Calculated properties

| compound | symmetry | method | formation energy [eV per atom] | experiment |
|---|---|---|---|---|
| Cs2Li2TiTe4 | #132 | PBE | -1.02 | - |
| La3Pb | #221 | r2SCAN | -0.49 | - |
| Hg3Se2Cl2 | #199 | PBE | -0.47 | - |
| IrGe | #62 | r2SCAN | -0.34 | formation enthalpy -66.2 kJ/mol (by direct synthesis calorimetry) |
| LiMg2In | #225 | r2SCAN | -0.21 | - |
| Ni5Si2B | #140 | r2SCAN | -0.44 | - |
| KSr2NCl2 | #164 | r2SCAN | -1.84 | - |
| LiLaPdPb | #216 | PBE | -0.63 | - |